DFT results

## stannite Cu2ZnGeSe4 [I-42m]
r²SCANh results
volume per atom: 21.7 A^3/atom
measured: volume 21.73 Å³/atom (diffraction)

## orthorhombic CdTmCsTe<sub>3</sub> [Cmcm, orthorhombic]
r²SCAN+rVV10 results
volume per atom: 36.3 A^3/atom
measured: volume 36.54 Å³/atom (293 K, diffraction)

## defect chalcopyrite HgGa2S4 [I-4]
r2SCAN results
volume per atom: 22.9 A^3/atom
measured: volume 22.21 Å³/atom (diffraction)

## orthorhombic lithium iron phosphate (LiFePO<sub>4</sub>) [Pnma, orthorhombic]
r²SCAN0 results
volume per atom: 10.2 A^3/atom
measured: volume 10.39 Å³/atom (293 K, diffraction)

## AuBe5-type ZrNi5 [F-43m]
r²SCAN+rVV10 results
volume per atom: 12.1 A^3/atom

## monoclinic Pb<sub>4</sub>B<sub>2</sub>O<sub>10</sub>S [P2<sub>1</sub>/c, monoclinic]
revPBE+D3 results
remark: D3 may have made this false
volume per atom: 15.4 A^3/atom
measured: volume 14.55 Å³/atom (294 K, diffraction)

## face-centered cubic strontium
r²SCAN0 results
volume per atom: 58.3 A^3/atom
measured: volume 56.32 Å³/atom (diffraction)

## monoclinic silver orthovanadate
PBEsol results
volume per atom: 14.0 A^3/atom
measured: volume 14.55 Å³/atom (153 K, diffraction)

## orthorhombic Cd<sub>4</sub>P<sub>2</sub>I<sub>3</sub> [Pbca, orthorhombic]
vdW-DF3-opt2 results
volume per atom: 28.8 A^3/atom
measured: volume 28.83 Å³/atom (diffraction)

## chalcopyrite cadmium tin arsenide
BEEF-vdW results
volume per atom: 30.1 A^3/atom

## orthorhombic Hg<sub>3</sub>Cs<sub>2</sub>S<sub>4</sub> [Ibam, orthorhombic]
PBEsol results
volume per atom: 28.8 A^3/atom
measured: volume 29.19 Å³/atom (293 K, diffraction)

## A15 IrTi<sub>3</sub> [Pm-3n, cubic]
SCAN results
volume per atom: 15.4 A^3/atom
measured: volume 15.71 Å³/atom (diffraction)

## orthorhombic erbium monosilicide (ErSi) [Cmcm, orthorhombic]
SCAN results
volume per atom: 20.5 A^3/atom
measured: volume 20.52 Å³/atom (diffraction)

## orthorhombic indium(I) iodide (InI) [Cmcm, orthorhombic]
PET-OMATPES (a learned potential that was trained on r²SCAN), at its own relaxed structure and not DFT's results
volume per atom: 38.0 A^3/atom
measured: volume 37.35 Å³/atom (diffraction)

## cubic Sn<sub>3</sub>Ce [Pm-3m, cubic]
HSE06 results
volume per atom: 26.7 A^3/atom
measured: volume 26.14 Å³/atom (diffraction)

## graphite (carbon) [P6<sub>3</sub>/mmc, hexagonal]
r²SCAN+rVV10 results
volume per atom: 8.7 A^3/atom
measured: volume 8.82 Å³/atom (diffraction)